Task: estimate the hybrid DFT (HSE06) result for ZrTiPd in No. 129.
Answer: density of states within about 0.2 eV of the Fermi energy 0.577 states/eV per atom, Hill-averaged shear modulus GH 56.30 GPa, Hill-averaged Young's modulus 149.0 GPa, C11 226.3 GPa, C12 81.84 GPa and C13 119.7 GPa

Q: What does DFT (r2SCAN) give for ScGa2Cu3O6 in No. 12?
A: The highest zone-center phonon frequency of the computed cell is 714.7 cm⁻¹ and the mixing energy relative to ScCuO2 and GaCuO2 in the R-3m structure is 26.83 meV/atom.

Q: What does rVV10 give for InSbGeTe4 in No. 160 (under biaxial strain of +1% in the (0001) plane)?
A: The volume per atom is 32 A^3/atom.

Q: What does MACE-MPA-0+D3(BJ) (machine-learned potential) give for CaOCl in No. 12?
A: The K0 is 38 GPa.

Q: What does hybrid DFT (HSE06) give for R-Nb2O5?
A: The volume per atom is 14 A^3/atom.
In experiments on it, the volume is 14.64 Å³/atom (diffraction).

Q: What does MVS give for LuNbO4 in No. 50 (remark: doubtful)?
A: The harmonic mean of the directional hole effective masses is 1.900 mₑ.

Q: What does DFT (r2SCAN) give for PbSe2 in No. 58?
A: The volume per atom is 32 A^3/atom.

Task: estimate the rVV10 result for MgSnO2 in No. 107 (under biaxial strain of -0.5% in the (100) plane).
Answer: volume per atom 18 A^3/atom